DFT results

AlYSn2 (I4/mmm) by PET-OMat-S (machine-learned potential) => compression modulus 57 GPa
α-beryllia, -1% uniaxial strain along [11-20] by MACE-MPA-0 (machine-learned potential) => V/N 7.0 Å³/atom; vs observed: unstrained BeO (P63mc): volume 6.90 Å³/atom (diffraction)
half-Heusler TiIrSb (F-43m), +2.4% uniaxial strain along [110], other dimensions held by HSE => calculated energy band gap 1.64 eV; vs observed: unstrained TiIrSb (F-43m): optical gap 2.4 eV (diffuse reflectance)
BaAg2GeSSe3 (P1), +2% uniaxial strain along [100] by r²SCAN => min. optical phonon freq. at Γ (imag. as negative) 35.37 cm⁻¹
BS (Fm-3m) by HSE => calculated energy band gap 0.00 eV; vs observed: BS (rhombohedral layered r-BS, R-3m): band gap 3.1 eV (powder, 300 K, UV-visible absorption spectroscopy)
ZnCu2Cl4 (I-42m), at 16 GPa by HSE06+BSE => refractive index n at 589 nm with electron-hole interaction 2.109
yttrium niobate (P2/c) by HSE (remark: doubtful: it includes the strain energy of another functional's geometry) => ΔEf -3.37 eV atom⁻¹
Sr2YAgSe4 (P2/m) by GGA-PBEsol => V/N 26.2 Å³/atom
Ti2Pb (P6_3/mmc) by vdW-DF3-opt2 (remark: without LO-TO splitting) => highest optical phonon frequency at Γ 260 cm⁻¹
EuVNiAs2 (I-4m2) by r²SCAN => compression modulus 71 GPa
ZrSSe (P-3m1) by vdW-DF3-opt2 => V/N 23.7 Å³/atom
MoPt2Se4Te2 (C2/m) by rev-vdW-DF2 => magnetization M 0.25 μB per atom
AgGaGeO4 (I-4) by r²SCAN => ε(0) 7.3
MgY2HfO6 (R-3) by HSE06+BSE => exciton binding energy (lowest direct state) 0.551 eV, photon energy of the first optically allowed exciton resonance 5.641 eV, refractive index n at 589 nm with electron-hole interaction 2.083
B4PAsSb2 (Amm2) by r2SCANh => calculated energy band gap 1.31 eV
TeO3 (R-3c), +1% uniaxial strain along [0001] by MACE-MPA-0 (machine-learned potential) => V/N 12.2 Å³/atom; vs observed: unstrained TeO3 (R-3c): volume 11.27 Å³/atom (diffraction)
InAl3Sb4 (P3m1), +3% biaxial strain in the (11-20) plane, other dimensions held by HSE => average nearest-neighbor distance ⟨dNN⟩ 2.744 Å, shortest center-to-vertex distance in the In coordination polyhedron 2.810 Å, maximum first-shell In–neighbour separation r_max 2.907 Å
Cd4Bi2O (I4/mmm) by r²SCAN => mean density of states in a window of roughly ±0.2 eV centred on EF 0.258 states/eV per atom
AgZn2GaTe4 (I-42m) by HSEsol+SOC => calculated energy band gap 1.28 eV
In5ScN6 (P31m) by r²SCAN (remark: doubtful: two programs disagree under PBEsol) => ΔEf -0.39 eV atom⁻¹
cubic inverse perovskite Ca3GeO, at 8 GPa by SOGGA11 => min. optical phonon freq. at Γ (imag. as negative) 121.2 cm⁻¹
Ti3TaIr2 (Cmmm) by BLYP => mean density of states in a window of roughly ±0.2 eV centred on EF 0.591 states/eV per atom
WIr2Si2 (P-3m1) by r²SCAN => ΔEf -0.23 eV atom⁻¹
BaAuSn (P63/mmc), +1.5% biaxial strain in the (11-20) plane by PBEsol+D3(BJ) => mean density of states in a window of roughly ±0.2 eV centred on EF 0.970 states/eV per atom